Ca4TiN4 (P-1): theory against experiment

Volume
- calculated, GGA-PBEsol: 15.35 Å³/atom
- calculated, MACE-MPA-0 (machine-learned potential): 15.92 Å³/atom
- calculated, HSE: 15.64 Å³/atom
- calculated, r²SCAN: 15.67 Å³/atom
- calculated, PET-OMat-S (machine-learned potential): 15.96 Å³/atom
- calculated, r2SCANh: 15.61 Å³/atom
- calculated, r2SCAN+rVV10: 15.53 Å³/atom
- calculated, HSE06+D3: 14.96 Å³/atom
- calculated, HSEsol: 15.26 Å³/atom
- calculated, GGA-PBE: 15.91 Å³/atom
- expt.: 15.77 Å³/atom (diffraction)